TaN (tantalum nitride) [No. 194] | DFT-PBEsol | density: 15.24 g/cm3 | avg. NN distance r_NN: 2.222 Å | cell length a: 2.892 Å | cell length c: 5.862 Å | average distance from the Ta site to its 6 nearest neighbors: 2.222 Å [expt.: a = 3.048, c = 4.918 Å (diffraction); TaN (hexagonal, P-62m): density = 14.36 g/cm³ (theoretical density)]
LiCrCO4 [Pnma] | PBE+U | cell length a: 9.383 Å | length of lattice vector b: 3.103 Å | cell length c: 9.340 Å
TaNb₂C₃ [No. 38], in the unit cell of TaNb₂N₃ | DFT-PBE | avg. NN distance r_NN: 2.232 Å | average distance from the C site to its 6 nearest neighbors: 2.236 Å
rock-salt lead selenide [No. 225] | DFT-PBEsol | cell length a: 6.104 Å | density: 8.360 g/cm3 | avg. NN distance r_NN: 3.052 Å | d_min(Se–first shell): 3.052 Å | first-shell Se bond distance (max.): 3.052 Å [expt.: a = 6.14 Å (powder, X-ray diffraction), density = 8.15 g/cm³ (cubic)]